Simulation summary

At the DD-r2SCANH with spin-orbit coupling level, CuCdAlTe3 in C2221 shows a calculated VBM–CBM gap of 1.82 eV.
According to r2SCAN meta-GGA, La11Ir4In9 in Cmmm has a calculated VBM–CBM gap of 0.00 eV.
According to r2SCAN+rVV10, barium fluorozirconate in Cmme has a net magnetic moment μ of 0.00 μB/atom.
According to a photodiode's simulation (drift-diffusion, with HSE06's gap and carriers and r2SCAN's spectrum), LaTeI in Pnma (wavelength: 193, thickness: 2000, diameter: 50, bias: 3, gap: HSE06, bands: hse06) has a photodiode f_3dB of 1.45 GHz, a QE (λ = 193 nm) of 100 %, an efficiency-bandwidth product of 1.45 GHz and a J_sat of 86.6 A/cm².
According to HSEsol, CuCd2GaTe4 in I-42m has an E_f of -0.45 eV/atom.
According to r2SCAN meta-GGA, Ba2Ta2O7 in Cmcm has a net magnetic moment μ of 0.00 μB/atom.
According to r2SCAN meta-GGA, a (001)-oriented surface of ScNbP in Pnma has a workfunction of 3.53 eV.
At the DD-RSH-CAM with spin-orbit coupling level, Tl3TaS4 in I-43m shows a calculated DD-RSH-CAM minimum direct gap minus fundamental gap of 0.25 eV.
At the r2SCAN meta-GGA level, epsilon-oxovanadium(V) phosphate in Cc shows an ε_inf of 4.25, a lowest zone-center optical phonon frequency of 107 cm^-1, a maximum zone-center phonon frequency with LO-TO splitting of 1202 cm^-1 and a mean infrared-active phonon frequency of 347 cm^-1.
At the HSE06 hybrid DFT level, wurtzite zinc monoselenide shows a calculated VBM–CBM gap of 2.46 eV. When it is measured, the band gap is 2.8 eV (wurtzite).
At the r2SCAN meta-GGA level, Lu2WO6 in P212121 shows a cell volume per atom of 12.4 Å³/atom. Experiment gives Lu2WO6 (P2/c) a volume of 11.96 Å³/atom (300 K, diffraction).
At the r2SCAN meta-GGA level, a (0001)-oriented surface of DyZn5 in P6/mmm shows a surface energy γ of 1.32 J m-2.
According to r2SCAN meta-GGA, Cd3BeS4 in I-42m has a bulk modulus B of 68 GPa.
According to G0W0 from r2SCAN, Ca3Al in Pnma has an excited-electron lifetime at 2 eV from one-shot GW of 3.3 fs, an electron λ_inel (2 eV, G₀W₀) of 0.6 nm, an electron λ_inel (5 eV, G₀W₀) of 0.1 nm, a G0W0 quasiparticle lifetime of holes 2 eV below the Fermi level of 1.9 fs and an inelastic mean free path (IMFP) of 2 eV holes from G₀W₀ of 0.6 nm.
According to derived from AMSET without the carriers' screening of phonons (r2SCAN's bands fitted to HSE06's, with spin-orbit coupling), and from the phonons' Boltzmann equation (r2SCAN+rVV10), RbK2Ag3P2 in R-3m has a ZT_max (p-type, T = 600 K, κ_ph scaled from 300 K) of 0.467.
At the r2SCAN meta-GGA level, CsCl-type MgPd in Pm-3m shows an E_f of -0.72 eV/atom.
According to HSE06 hybrid DFT, MgZn3O4 in Pmn21 has a calculated E_g (direct) of 3.19 eV, a mass per unit volume of 4.96 g cm⁻³ and a ΔE vs. competing phases of 18 meV per atom. When Mg0.25Zn0.75O (alloy, wurtzite, P63mc) is measured, the band gap is 3.8 eV (film, 300 K, optical absorption).
At the HSE06 hybrid DFT level, BaCuSF in P4/nmm shows a calculated E_g (direct) of 2.83 eV, a mass per unit volume of 5.45 g cm⁻³ and a ΔE vs. competing phases of -8 meV per atom. When it is measured, the band gap is 3.2 eV (298 K, bulk sample, undoped).
According to r2SCAN+rVV10, from the optical spectrum, Pt7InSb2 in I4/mmm has an intraband plasma energy ħω_p of 5.09 eV.
At the r2SCAN meta-GGA level, a (112)-oriented surface of Cs3IO5 in P4/nmm shows a surface energy γ of 0.30 J m-2.
According to r2SCAN meta-GGA, Nb5AlSn2 in I4/mcm has a net magnetic moment μ of 0.00 μB/atom.
At the r2SCAN meta-GGA level, CuRhSnS4 in Imma shows a net magnetic moment μ of 0.00 μB/atom.
According to Boltzmann equation in r2SCAN, with Pt's mass set to 54.9, Y2Pt2O7 in Fd-3m (temperature: 300, grain: 20, mass of: Pt, mass: 54.9) has an average lattice thermal conductivity at 300 K (BTE, r2SCAN) with the atomic mass of one element changed of 17.42 W m-1 K-1, a lattice thermal conductivity along the most conductive direction at 300 K (BTE, r2SCAN, atomic mass of one element changed) of 17.42 W m-1 K-1, a lattice thermal conductivity along the least conductive direction at 300 K (BTE, r2SCAN, one element's atomic mass modified) of 17.42 W m-1 K-1, a ratio of maximum to minimum directional lattice thermal conductivity at 300 K from the Boltzmann transport equation with r2SCAN and an altered atomic mass for one element of 1.00, an isotopically pure average lattice thermal conductivity at 300 K (r2SCAN, BTE, one element's mass changed) of 17.47 W m-1 K-1 and a r²SCAN BTE mode-averaged phonon linewidth normalized by frequency at 300 K with mass substitution on one element of 1.31 %.
At the r2SCAN meta-GGA level, a (010)-oriented surface of Cu2ZnSnSe2S2 in Pmn21 shows a surface energy γ of 0.19 J m-2.
At the Meep, on r2SCAN+U with the gap of HSE06 level, sodium cuprate(III) in C2/m shows a WGP extinction ratio at λ = 365 nm of 2.9 dB and a TM transmittance of the wire grid at 365 nm of 91 %.
At the r2SCAN+rVV10 level, Ac3InS6 in Cmc21 shows a lattice contribution to the thermal conductivity at 300 K, maximized over direction (Boltzmann equation, r2SCAN functional) of 4.19 W m-1 K-1.
At the r2SCAN+U level, ferrous dithionate in P-1 (remark: without scattering by spins) shows a r2SCAN+U phonon thermal conductivity in the a direction at 300 K from Boltzmann transport theory of 2.56 W m-1 K-1, a b-axis κ_L at 300 K from the phonon BTE with r2SCAN+U of 1.89 W m-1 K-1, a κ_L along c at 300 K (r2SCAN+U, phonon BTE) of 1.84 W m-1 K-1, a maximum directional κ_L at 300 K from the r2SCAN+U phonon Boltzmann transport equation of 2.61 W m-1 K-1 and a r2SCAN+U BTE mean phonon thermal conductivity at 300 K neglecting phonon-isotope scattering of 2.08 W m-1 K-1.
At the r2SCAN with the gap of HSE06, with independent particles level, pseudowollastonite-type strontium metagermanate shows a largest principal static electronic refractive index n(0) of 1.72 and an oscillator energy in the single-oscillator model of refractive index dispersion of 11.0 eV.
According to r2SCANh, BaErAgS3 in C2/m (remark: 4f moments left out) has a net magnetic moment μ of 0.00 μB/atom.
According to r2SCAN meta-GGA, Zr2CAs in P63/mmc has a G of 107 GPa and an elastic modulus of 266 GPa.
At the HSE06 hybrid DFT level, M'-LuTaO4 in P2/c shows a calculated VBM–CBM gap of 5.78 eV.
At the HSE06 hybrid DFT level, monoclinic digallium trisulfide in Cc shows a calculated E_g (direct) of 2.93 eV, a calculated band gap including spin-orbit coupling of 2.92 eV, a mass per unit volume of 3.51 g cm⁻³ and a ΔE vs. competing phases of -27 meV per atom. Experiment gives it a band gap of 2.8 eV, a band gap of 3.4 eV and a density of 3.65 g/cm³ (298 K).